Simulation summary

When Y3Cu2Al [P4/mmm] is calculated with rev-vdW-DF2, the volume is 21.7 Å³/atom.

When MoPt2Au2 [P-3m1] (+1% uniaxial strain along [1-100]) is calculated with MACE-MPA-0 (machine-learned potential), the volume is 16.6 Å³/atom.

We ran r2SCAN+SOC on ScGe [P21/m] and found that its volume is 19.1 Å³/atom.

We ran DFT (PBEsol) on ZrPt2In [Pmmm] and found that its volume is 18.1 Å³/atom.

We ran HSE12 on Ba2PbO4 [Pbam] and found that its volume is 17.5 Å³/atom. Measurements on Ba2PbO4 (I4/mmm) find a volume of 17.44 Å³/atom (diffraction).

When MoPt4 [I4/m] is calculated with DFT (r2SCAN), the volume is 15.2 Å³/atom.

We ran PET-OMat-S (machine-learned potential) on Zn3In [R-3m] and found that its volume is 18.5 Å³/atom.

When Ti3W5 [Im-3m] is calculated with vdW-DF2, the volume is 16.9 Å³/atom.

When CaCu2SeS [C2/m] is calculated with hybrid DFT (HSE06), the volume is 18.7 Å³/atom.

When Sc2FeRuIn2 [Amm2] is calculated with DFT (r2SCAN), the volume is 17.7 Å³/atom.

We ran DFT (r2SCAN) on TaNbCu3Al3 [P4mm] (-1.5% biaxial strain in the (001) plane) and found that its volume is 14.4 Å³/atom.

We ran r2SCAN+rVV10+SOC on ordered Sn1.5Si1.5Pb [Amm2] (at 1 GPa) and found that its volume is 29.3 Å³/atom.

We ran DFT (PBEsol) on CaTe2 [I4/mcm] and found that its volume is 30.0 Å³/atom.

We ran r2SCAN+D3(BJ) on NbOClBr2 [C2] (-0.8% uniaxial strain along [100]) and found that its volume is 25.1 Å³/atom.

When BaRhSi3 [I4mm] is calculated with DFT (r2SCAN), the volume is 19.4 Å³/atom.

When Pd2AuSn2 [P3m1] is calculated with SOGGA, the volume is 18.9 Å³/atom.